Calculated properties

* Sr5CaAg4In2 (C2/m): LDA DOS within ~0.4 eV of EF 0.585 states/eV per atom
* CaSn3Se4 (Pm-3m): PBEsol maximum phonon frequency at Γ (simulation cell) 179.7 1/cm
* rhombohedral BaCaBiBr (No. 166): LDA (remark: doubtful) hole effective mass (harmonic mean over directions) 1.255 m0
* wurtzite AlN (P63mc): PET-MAD-S 1.6 (machine-learned potential) average volume per atom 10 Å^3/atom; vs lab value: volume 10.43 Å³/atom (diffraction)
* cubic Fe2NiSn (No. 216): HSE06 wavenumber of the lowest-lying optical phonon at the Brillouin zone centre (negative if imaginary) 182.4 1/cm
* tetragonal CaCuGeH (No. 129): r2SCAN average volume per atom 16 Å^3/atom
* orthorhombic Nb4Cu (No. 69): PBEsol average volume per atom 16 Å^3/atom
* rhombohedral CsSbTe2 (No. 160): PBEsol formation energy from the elements -0.5 eV/atom
* LiSc2NbO6 (R3), +4.5% biaxial strain in the (0001) plane: HSE06+BSE binding energy of the first direct exciton 1.003 eV, first bright exciton energy EX 4.442 eV, BSE refractive index at 589 nm 2.205
* monoclinic Sb2Se5 (No. 15): HSE06 formation energy from the elements 0.0 eV/atom
* orthorhombic InAl2NP2 (No. 44), pressure: 8 GPa: r2SCAN wavenumber of the lowest-lying optical phonon at the Brillouin zone centre (negative if imaginary) 131.1 1/cm, orientation-averaged phonon thermal conductivity at 300 K 36.22 W/(m K), directionally averaged lattice thermal conductivity at 300 K without isotope scattering 36.33 W/(m K)
* orthorhombic CdZn3SeTe3 (No. 25): PBEsol incompressibility 51 GPa
* cubic CsRbV2N4 (No. 216): PBE0+SOC (remark: doubtful: it includes the strain energy of another functional's geometry) mixing energy relative to RbVN2 and CsVN2 in the I-42d structure -0.784 meV per atom
* orthorhombic perovskite BaTiO3, +1.5% shear, axes [001] and [010]: r2SCAN wavenumber of the lowest-lying optical phonon at the Brillouin zone centre (negative if imaginary) -73.53 1/cm, mean high-frequency relative permittivity 5.303, isotropically averaged refractive index n(λ → ∞) 2.303; vs lab value: unstrained BaTiO3 (P4mm): electronic permittivity 5.4; unstrained BaTiO3 (orthorhombic, Amm2): refractive index 2.395 (at 589 nm, least principal value)
* triclinic Te2O2I7Br (No. 1): rVV10 density 4.601 g/cm3, average nearest-neighbor distance 2.524 Å, a 8.027 Å, b-axis length 8.142 Å, c-axis length 8.302 Å, mean distance between the tellurium site and the 2 closest atoms 2.223 Å
* hexagonal PbTe (No. 194): PET-OMAD-S (machine-learned potential) c44 34.94 GPa, Voigt-Reuss-Hill Poisson ratio ν_VRH 0.330, polycrystalline longitudinal sound velocity 2.602 km s⁻¹, transverse elastic wave velocity in the polycrystal 1.311 km s⁻¹, θD from the mean sound velocity 135.1 K; vs lab value: PbTe (Fm-3m): Poisson's ratio 0.256 (isotropic average of measured elastic constants); PbTe (NaCl type, Fm-3m): longitudinal speed of sound 2900 m/s, transverse speed of sound 1600 m/s; PbTe (rocksalt, Fm-3m): Debye temperature 168 K (single crystal, calorimetric, thermal relaxation calorimetry)